Within M05-2X, BiGaO$_8$V$_2$ (P$\bar{1}$, triclinic) (in the InGaV$_2$O$_8$ lattice) is found to have a calculated VBM–CBM gap of 5.23 eV. Within DFT-PBEsol, AgAu$_2$Ni$_3$Sb$_2$ (Amm2, orthorhombic) is found to have a calculated VBM–CBM gap of 0.00 eV. Within PBEsol+DMFT, MnFe2PtPd2 (C2/m) (on the lattice of MnFe2PtNi2) is found to have a calculated VBM–CBM gap of 0.00 eV. Within HISS, WReS<sub>2</sub>Te<sub>2</sub> (Cm, #8) (at 2 GPa) is found to have a calculated VBM–CBM gap of 0.00 eV. Within DFT-PBEsol, NiAgB2F8 (P-3m1) (on the lattice of PdAgB2F8) is found to have a calculated VBM–CBM gap of 0.00 eV. Within DFT-r2SCAN, Al$_4$O$_{12}$Ti$_3$ (R$\bar{3}$, rhombohedral) is found to have a calculated VBM–CBM gap of 3.05 eV. Within HSEsol+SOC, AlMo$_4$W (C2/m, monoclinic) (under biaxial strain of -2% in the (001) plane) is found to have a calculated VBM–CBM gap of 0.00 eV. Ta$_3$W$_2$ (C2/m, monoclinic) was studied in DFT-PBEsol, where its calculated VBM–CBM gap equals 0.00 eV. C$_2$Cr$_3$N$_5$Zr$_4$ (R3m, rhombohedral) was studied in DFT-PBEsol, where its calculated VBM–CBM gap equals 0.00 eV. C$_{10}$H$_4$N$_4$S$_4$ (P2$_1$/c, monoclinic) was studied in r2SCAN+D3(BJ), where its calculated VBM–CBM gap equals 1.70 eV. In the lab, it shows an optical gap of 2.61 eV (powder, diffuse reflectance). Within DFT-r2SCAN, AgNb$_6$Pd$_3$ (Amm2, orthorhombic) is found to have a calculated VBM–CBM gap of 0.00 eV. Au$_4$V (C2/m, monoclinic) (under biaxial strain of -2.4% in the (001) plane) was studied in DFT-HSE06, where its calculated VBM–CBM gap equals 0.00 eV. Within DFT-PBEsol, CsTlF2 (Amm2) is found to have a calculated VBM–CBM gap of 3.00 eV. ordered InAs$_{0.5}$P$_{0.5}$ (P4/mmm, tetragonal) (under +0.75% shear between [001] and [110]) was studied in BEEF-vdW, where its calculated VBM–CBM gap equals 0.00 eV. AlCoFe (P3m1, trigonal) was studied in DFT-r2SCAN, where its calculated VBM–CBM gap equals 0.00 eV. AsCaNa (F$\bar{4}$3m, cubic) was studied in DFT-r2SCAN, where its calculated VBM–CBM gap equals 2.13 eV.